DFT results

## C15 LuFe2 (Fd-3m)
r2SCANh results
cell parameter a: 7.321 Å
observed: a = 7.222 Å (C15 Cu2Mg type)

## double perovskite Ba2EuSbO6
PBE+D3 results
cell parameter a: 8.534 Å
observed: a = 8.489 Å

## full-Heusler Pd2HfGa
rVV10 results
cell parameter a: 6.470 Å

## AgVO2(IO3)2 (Pccn, no. 56)
PBE0 results
cell parameter a: 10.617 Å
lattice constant b: 18.725 Å
c: 14.135 Å

## Zn2MoO4(SeO3) (P21)
PBEsol results
cell parameter a: 5.131 Å
lattice constant b: 8.367 Å
c: 7.216 Å
unit-cell angle β: 99.45 deg

## HfAu3 (Pmmn, no. 59)
PBE0 results
cell parameter a: 4.855 Å
lattice constant b: 6.040 Å
c: 4.912 Å

## tungsten tetrachloride (C2/m, no. 12)
optB86b-vdW results
cell parameter a: 11.726 Å
lattice constant b: 6.445 Å
c: 8.147 Å
unit-cell angle β: 131.45 deg
observed: a = 11.782, b = 6.475, c = 8.062 Å (single crystal, single-crystal X-ray diffraction, on the paper's own axes)

## chalcopyrite silver aluminium selenide
HSEsol results
cell parameter a: 5.931 Å
c: 10.901 Å
observed: a = 5.968 Å

## zinc-blende cadmium sulphide (F-43m, no. 216)
B3LYP results
cell parameter a: 5.974 Å
observed: a = 5.832 Å (X-ray diffraction)

## Cu2ZnGeSe4 (I-4)
r²SCAN results
cell parameter a: 5.603 Å
c: 11.118 Å
observed: a = 5.607, c = 11.04 Å (powder XRD)

## KCN (Pmmn)
LAK results
cell parameter a: 4.149 Å
lattice constant b: 5.990 Å
c: 5.248 Å
observed: a = 4.2 Å (neutron diffraction, on the paper's own axes)

## ZnSc2S4 thiospinel
PBE results
cell parameter a: 10.540 Å
observed: a = 10.481 Å (cubic spinel, powder X-ray diffraction)